Calculated properties

VPt (P4/mmm), +4.5% biaxial strain in the (100) plane / HSE / volume: 14.9 Å³ per atom [measured: unstrained VPt (P4/mmm): volume = 14.08 Å³/atom (diffraction)]
WTa2Pt (P4/mmm, #123) / EAM (force field) (remark: doubtful: it relaxed to a cell whose proportions differ from the given one's by over 8%) / bulk modulus: 207 GPa
MgO (F-43m) / GW (G0W0 from r2SCAN) / theoretical smallest direct gap: 6.122 eV [measured: MgO (Fm-3m): band gap = 7.8 eV]
AuBiS2 (R-3m), -1.5% biaxial strain in the (0001) plane / r²SCAN / energy relative to the unstrained cell: 2.066 meV/atom / mean in-plane stress, positive in tension: -0.780 GPa